Crystal	Space group	System	Theory	Result	expt.
C4Nb2Ti3	C2/m	-2.4% biaxial strain in the (010) plane	DFT (r2SCAN)	longest Nb–neighbour distance in the first coordination sphere 2.184 Å; εzz (z normal to the (010) plane) 1.301 %	-
NbRh2	Fd-3m	-	DFT-PBEsol	compression modulus 262 GPa	-
hexagonal diamond Si	P63/mmc	-1.2% biaxial strain in the (11-20) plane	DFT-PBEsol	mean atomic volume 19.7 Å³ per atom	unstrained Si (Fd-3m): volume 20.02 Å³/atom (298 K, diffraction)
Ba2MoO6Sr	Fm-3m	-	DFT (r2SCAN)	softest optical mode frequency at q = 0 (negative if unstable) -139.9 1/cm	-
Ga3Al5PAs7	Pm	-	DFT-PBEsol	theoretical energy band gap 1.03 eV	-
Cr8Ru	I4/mmm	+1.5% biaxial strain in the (001) plane	MACE-MPA-0 (machine-learned potential)	E_strained − E_unstrained 7.369 meV per atom; average of the two in-plane principal stresses (tension taken as positive) 6.426 GPa	-
Ag2Al	Cmcm	-	DFT-PBEsol	average DOS within approximately ±0.2 eV of the Fermi level 0.272 states/eV per atom; modulus of rigidity (Hill average) 38.30 GPa; polycrystalline Young's modulus (Hill) 103.5 GPa; VRH Poisson's ratio 0.351; polycrystalline longitudinal sound velocity 4.465 km/s; transverse sound velocity vt of the polycrystalline aggregate 2.139 km/s	-
HfNiO6Sr2	P4/mmm	-	DFT (r2SCAN)	mean atomic volume 12.5 Å³ per atom	-